Benchmark for RbDy2Ag3Te5 (Cmcm)

Volume: expt.: 30.39 Å³/atom (293 K, diffraction) | calculated: r2SCAN 30.86 Å³/atom; r2SCAN+rVV10 30.03 Å³/atom